Simulation summary

When SrMgSi$_{4}$ (space group P6/mmm) is calculated with DFT-HSE06 (remark: doubtful: it includes the strain energy of another functional's geometry), the formation energy from the elements is -0.03 eV atom⁻¹.
When Ca3Pd2 (space group P4/mbm) is calculated with vdW-DF3-opt2, the density of states within about 0.4 eV of the Fermi energy is 0.450 states/eV per atom.
When β-InSe is calculated with HSE06+D3(BJ), the calculated largest eigenvalue gap in the neighborhood of the Fermi level is 1.215 eV and the calculated gap between the highest occupied and lowest unoccupied levels is 1.215 eV. In the lab, InSe (P63/mmc) shows a band gap of 1.34 eV (as the energy of the lowest free exciton, at 17 K, by optical absorption, on a single crystal).
When Sb substituting for Se (site 2 of 4) in Ge8S3Se4Te (space group Cm) (1 in 12) is calculated with DFT-PBEsol, the substitutional energy is 1.14 eV.
When ordered Hf$_{0.5}$Zr$_{0.25}$Ti$_{0.25}$Si$_{2}$ (space group C222) is calculated with DFT (LDA), the density of states within about 0.4 eV of the Fermi energy is 0.353 states/eV per atom.
When a Ti$_{\mathrm{Cd}}$ center in cubic CdSe (space group F$\bar{4}$3m) (1-in-16 replacement) is calculated with HSE03, the calculated largest eigenvalue gap in the neighborhood of the Fermi level is 1.093 eV, the calculated gap between the highest occupied and lowest unoccupied levels is 0.331 eV, the cell spin magnetic moment is 2 μB and the highest spin magnetic moment among all atomic sites is 1.655 μB. When undoped CdSe (sphalerite, F-43m) is measured, the band gap is 1.7 eV (300 K, direct).
We ran DFT-HSE06 on the (11$\bar{2}$0) surface of ordered Ga$_{0.75}$Al$_{0.25}$As$_{0.75}$Sb$_{0.25}$ (space group R3m) (4.1 Å thick film) and found that its surface energy per unit area is 0.49 J m-2.
When the (11$\bar{2}$0) surface of Mg$_{2}$Pb$_{2}$SnS$_{5}$ (space group R3m) (7.9 Å thick film) is calculated with HISS (remark: doubtful: the cells may differ in a second way, such as a distortion that only some of them made, so their differences needn't come from the stated change), the IP is 5.61 eV.
We ran DFT-r2SCAN on the (110) surface of TaWSi$_{4}$ (space group P4/mmm) (6.8 Å thick film) and found that its surface energy per unit area is 2.39 J m-2.
When CaSb (space group P-62m) is calculated with r2SCAN+D3(BJ), the calculated gap between the highest occupied and lowest unoccupied levels is 0.000 eV.
When ordered LiHf$_{0.25}$Ti$_{0.75}$RhPb (space group P$\bar{4}$3m) is calculated with DFT-HSE06, the calculated band gap E$_{g}$ is 1.49 eV.
We ran DFT-r2SCAN on the (110) surface of HfAuAg (space group P4/mmm) (9.9 Å film) and found that its surface energy per unit area is 1.27 J m-2.
When a (11-20) film of KZrTe2 (about 8 Å thick (on the ordered crystal's own axes)) is calculated with BEEF-vdW, the density of states within about 0.2 eV of the Fermi energy is 0.588 states/eV per atom.
We ran r2SCAN+D3(BJ)-ATM on the (11-20) surface of Ca3SeC3 (space group P-6m2) (4.0 Å film) and found that its calculated E$_{g}$^dir is 1.258 eV.
We ran GAM on a Pt$_{\mathrm{Cu}}$ center in CoAu$_{2}$CuSn$_{4}$ (space group P2/m) (1-in-4 replacement) (remark: doubtful: it includes the strain energy of another functional's geometry) and found that its substitutional energy is -1.05 eV.
We ran DFT-r2SCAN on the (100) surface of TiPtNiZn (space group I-4m2) (3.8 Å film) and found that its surface energy per unit area is 2.05 J m-2.
We ran DFT-PBEsol on ordered Cd$_{0.8}$Zn$_{0.2}$S$_{0.8}$Te$_{0.2}$ (space group I$\bar{4}$m2) and found that its C$_{13}$ is 51.71 GPa, its C$_{33}$ is 72.26 GPa, its C$_{44}$ is 23.02 GPa, its Poisson's ratio (Hill) is 0.362, its speed of sound (longitudinal, polycrystalline) is 4.039 km/s and its isotropic aggregate V$_{S}$ is 1.878 km/s.
When HfNi$_{2}$As$_{2}$ (space group P$\bar{3}$m1) is calculated with DFT-PBEsol, the formation energy from the elements is -0.60 eV atom⁻¹.
When Ti$_{4}$C$_{2}$O (space group C2/m) is calculated with optB88-vdW (remark: doubtful: it includes the strain energy of another functional's geometry), the formation energy from the elements is -1.46 eV atom⁻¹.
When alpha-Zn$_{3}$P$_{2}$ (space group P4$_{2}$/nmc) is calculated with GAM, the calculated largest eigenvalue gap in the neighborhood of the Fermi level is 0.769 eV and the calculated gap between the highest occupied and lowest unoccupied levels is 0.769 eV. Experimentally, it has a band gap of 1.51 eV (300 K).
When Hf$_{2}$TaRu (space group P4/mmm) is calculated with r2SCAN+SOC, the formation energy from the elements is -0.36 eV atom⁻¹.
We ran MS-B86bl on VH$_{4}$O$_{2}$ICl (space group Cm) (remark: not the ground state; doubtful: it relaxed to a cell whose proportions differ from the given one's by over 8%) and found that its V/N is 17.5 Å³/atom.
We ran DFT-PBEsol on a S$_{\mathrm{F}}$ center in BaMgBiF (space group P4/nmm) (1-in-8 replacement) and found that its highest spin magnetic moment among all atomic sites is 0.088 μB.
We ran r2SCAN+SOC on a neutral Au vacancy (site 2 of 3) in Hf3Au5 (space group P4/mmm) (32-atom cell, Au-rich) (remark: doubtful: it includes the strain energy of another functional's geometry) and found that its defect formation enthalpy ΔH$_{f}$ is 1.62 eV.